[r2SCAN+rVV10] CrGaSe3 (space group Cc), Ti substituting for Cr, 1 in 6: net μ_spin per cell = 16 μB, maximum local spin moment = 3.077 μB
[HSE06] gamma-CuTi-type AgTi, Zr_{Ti} center, 1 in every 16 substituted: near-Fermi-level density of states (DOS, window half-width ≈ 0.4 eV) = 0.322 states/eV per atom
[PBEsol] GeN2Zn (space group #122), (110) surface, 4.8 Å thick: surface formation energy = 1.90 J m⁻²
[HSE06] TaW3 (space group P4/mmm), Sc substituting for Ta, 1 in 8: energy of substitution = 1.76 eV
[EAM (force field)] Au3FePt2 (space group #8): G_H = 43.80 GPa, modulus of elasticity (Hill average) = 122.6 GPa, highest Γ-point phonon frequency of the simulation cell = 193.7 cm⁻¹, mixing enthalpy with respect to C2/m FePt5 and C2/m FeAu5 = 155.8 meV per atom, ν_H = 0.400, aggregate compressional wave velocity V_P = 3.729 km s⁻¹
[PBEsol] AlGaMgSe2Te2 (space group #5): K_0 = 33 GPa
[r2SCAN+D3(BJ)] HfPd2Pt (space group #139), (100) surface, 5.9 Å thick: near-Fermi-level density of states (DOS, window half-width ≈ 0.2 eV) = 0.474 states/eV per atom
[PBEsol+DMFT] CoV (space group #221), (110) surface, 6.1 Å thick: largest long-lived d-shell local moment in the paramagnetic state = 0.936 μB, maximum instantaneous local moment of a d shell = 2.212 μB, m*/m_band = 2.126
[r²SCAN] Ca2GaGe4Zn3 (space group #115), neutral V_{Zn} center (5-fold site), 30-atom supercell: near-Fermi-level density of states (DOS, window half-width ≈ 0.4 eV) = 0.250 states/eV per atom
[PBEsol] AsSb3Zr5 (space group #193), P_{Sb} center, 1 in every 12 substituted: energy of substitution = -0.43 eV
[r²SCAN] Mg3S5Se3Zn5 (space group #156), As_{Se} center (site 3 of 3), 1 in every 12 substituted (remark: doubtful: the moment doesn't fit the electron count, so bands are partly filled on this k-mesh): net μ_spin per cell = 0.556 μB, maximum local spin moment = 0.160 μB
[PBEsol] Na4InBr5 (space group I4/m), (001) surface, 12.2 Å film: IP = 5.03 eV
[PBEsol] Ca2Ge3MnNi4 (space group #21) (remark: not the ground state): a-axis length = 5.601 Å, unit cell dimension b = 5.609 Å, c lattice constant = 9.975 Å
[rVV10] Hf2NbS8Sn (space group #10), P_{S} center (next to 1 Hf and 2 Sn), 1 in every 16 substituted: near-Fermi-level density of states (DOS, window half-width ≈ 0.4 eV) = 0.235 states/eV per atom
[vdW-DF3-opt1] TaTi (space group #129), (001) surface, 19.3 Å thick: surface formation energy = 1.74 J m⁻²
[r²SCAN] Ge2Ta (space group #180): cell volume per atom = 16.0 Å^3/atom; vs experiment: volume = 15.79 Å³/atom (diffraction)
[r2SCAN+D3(BJ)] Hf2Se5SnTe (space group #8) (remark: doubtful: the gap is so narrow that the bands may be crossed or inverted): computed min. direct gap = 0.933 eV
[PBEsol] Cu2Ge2Np (space group #139): net magnetic moment μ = 0.78 μB per atom
[HSE06] BaO3Zr (space group #148): ΔE_f = -3.37 eV atom⁻¹; vs experiment: BaO3Zr (Pm-3m): formation enthalpy = -423.2 kcal/mol, or -3.67 eV/atom (298 K)
[PBEsol] Hf2Nb2CN2 (space group Imm2), (100) surface, 4.4 Å film: workfunction = 3.20 eV
[r2SCAN0] herzenbergite (SSn), Se_{Sn} center, 1 in every 16 substituted (remark: doubtful: the step to a band edge, which was taken from another method's bands, may not hold here): computed largest energy gap near the Fermi level = 2.082 eV, computed energy gap between occupied and unoccupied states = 2.082 eV; vs experiment: undoped SSn (alpha-SSn, orthorhombic Pnma): band gap = 1.05 eV
[LDA] TlGaSe2 (space group I4/mcm), (100) surface, 8.0 Å film: IP = 6.04 eV
[PBEsol] CdPb2Te3 (space group #71): cell volume per atom = 31.2 Å^3/atom
[MACE-MPA-0 (machine-learned potential)] GeSiSn2 (space group #164), (10-10) surface, 11.0 Å layer with hydrogen surface passivation: surface energy referenced to the bulk and molecular H2 = 0.088 J m⁻²